{"compound": "francium potassium bromide (FrK₄Br₅)", "space_group": "Immm", "system": "uniaxial strain ∥ [010]: +3.6%, transverse dimensions constant", "method": "r²SCAN", "energy difference ΔE with respect to the unstrained lattice [meV/atom]": 4.501, "uniaxial tensile stress (negative in compression) [GPa]": 0.926}
{"compound": "magnesium mercury zinc selenide (MgHg₂ZnSe₄)", "space_group": "R3m", "system": "lattice parameters set to MgHg₂ZnS₄ values", "method": "HISS", "computed direct gap Eg,dir [eV]": 1.679}
{"compound": "arsenic triselenide (As₂Se₃)", "space_group": "R3̄m", "system": "under biaxial strain of +1.2% in the (0001) plane", "method": "r²SCAN+D3(BJ)", "energy difference ΔE with respect to the unstrained lattice [meV/atom]": 2.548, "average of the two in-plane principal stresses (tension taken as positive) [GPa]": 1.494}
{"compound": "PtNO₂F₆", "space_group": "Cmmm", "system": "at 1 GPa", "method": "r²SCAN", "net magnetization [μB/atom]": 0.10}
{"compound": "barium aluminum silicide (BaAl₃Si)", "space_group": "I4mm", "system": "lattice parameters set to BaGa₃Si values", "method": "PBEsol+SOC", "density of electronic states g(E) within roughly 0.2 eV on either side of the Fermi level [states/eV per atom]": 0.285}
{"compound": "xenon difluoride (XeF₂)", "space_group": "I4/mmm", "system": "at 2 GPa", "method": "PET-OMAD-S+D3(BJ) (machine-learned potential)", "volume [Å^3/atom]": 18.5}
{"compound": "beryllium peroxide (BeO₂)", "space_group": "Pa3̄", "system": "under biaxial strain of +1% in the (001) plane", "method": "r²SCAN+D3(BJ)-ATM", "volume [Å^3/atom]": 6.5}
{"compound": "K₂TiTeO₆", "space_group": "Fm3̄m", "method": "LDA+U", "remark": "doubtful", "harmonic mean of the directional hole effective masses [m_0]": 1.195}
{"compound": "Na₂SiN₂", "space_group": "C2/m", "method": "LDA", "lowest optical phonon frequency at Γ (imaginary shown as negative) [cm-1]": 108.4}
{"compound": "Zn4GaGe", "space_group": "Pmmm", "method": "GGA-PBEsol", "formation energy from the elements [eV per atom]": 0.10}
{"compound": "WZ indium phosphide", "system": "-2.4% strain applied along the [112̄0] axis", "measured": "InP (P63mc): a = 4.142, c = 6.801 Å (nanostructure, X-ray diffraction); unstrained InP (cubic, F-43m): density 4.79 g/cm³", "method": "HSE", "lattice parameter a [Å]": 4.169, "unit-cell parameter c [Å]": 6.861, "crystallographic density Dx [g/cm³]": 4.768, "average nearest-neighbor distance ⟨dNN⟩ [Å]": 2.538, "shortest In nearest-neighbour distance [Å]": 2.538, "maximum distance from In to its first-shell neighbors [Å]": 2.558}
{"compound": "ZnTeO₄", "space_group": "P2/c", "system": "under biaxial strain of +3.6% in the (010) plane", "method": "HSE", "lattice parameter a [Å]": 4.891, "b-axis length [Å]": 5.505, "unit-cell parameter c [Å]": 5.218, "crystallographic density Dx [g/cm³]": 6.094, "average nearest-neighbor distance ⟨dNN⟩ [Å]": 1.938, "shortest O nearest-neighbour distance [Å]": 1.857}
{"compound": "In₆PSb₅", "space_group": "C222", "system": "[100]–[010] shear strain: +6.75%", "method": "PET-MAD-S 1.6+D3(BJ) (machine-learned potential)", "energy difference ΔE with respect to the unstrained lattice [meV/atom]": 13.30, "shear stress σs [GPa]": 1.936}
{"compound": "platinum zirconium fluoride (PtZrF₆)", "space_group": "R3̄", "method": "SevenNet-0 (machine-learned potential)", "remark": "doubtful: it relaxed to a cell whose proportions differ from the given one's by over 8%", "lowest optical phonon frequency at Γ (imaginary shown as negative) [cm-1]": 58.10}
{"compound": "intermetallic CaYPt₂", "space_group": "Amm2", "method": "PET-MAD-S 1.6 (machine-learned potential)", "volume [Å^3/atom]": 22.4}
{"compound": "Rb₅KSOTe", "space_group": "P4mm", "method": "mBEEF", "formation energy from the elements [eV per atom]": -1.09}
{"compound": "barium lanthanum zirconium oxide (Ba₂LaZrO₆)", "space_group": "C2/m", "system": "at 4 GPa", "method": "r²SCAN+SOC", "volume [Å^3/atom]": 16.2}
{"compound": "LiClF₂", "space_group": "C2/m", "method": "GGA-PBEsol", "me* [m_0]": 1.33}
{"compound": "rubidium lithium zinc fluoride (RbLiZnF₆)", "space_group": "P312", "system": "-0.75% strain applied along the [0001] axis", "method": "PET-OMAD-S (machine-learned potential)", "lowest optical phonon frequency at Γ (imaginary shown as negative) [cm-1]": 66.28}
{"compound": "intermetallic PdGa₅", "space_group": "P6̄2m", "method": "HSE", "remark": "without LO-TO splitting", "top zone-centre optical mode [cm-1]": 176}
{"compound": "In3BN2P2", "space_group": "P-4m2", "system": "+1.5% biaxial strain in the (001) plane", "method": "TM", "volume [Å^3/atom]": 16.9}
{"compound": "intermetallic Mn₂CoSn", "space_group": "F4̄3m", "measured": "saturation moment per atom 0.745 μB (polycrystal, 5 K, SQUID)", "method": "LDA", "net magnetization [μB/atom]": 0.75}
{"compound": "Rh5Ni", "space_group": "P4/mmm", "method": "SevenNet-l3i5 (machine-learned potential)", "volume [Å^3/atom]": 13.8}
{"compound": "W4S7Se", "space_group": "Cm", "method": "PET-MAD-S 1.6+D3(BJ) (machine-learned potential)", "formation energy from the elements [eV per atom]": -0.96}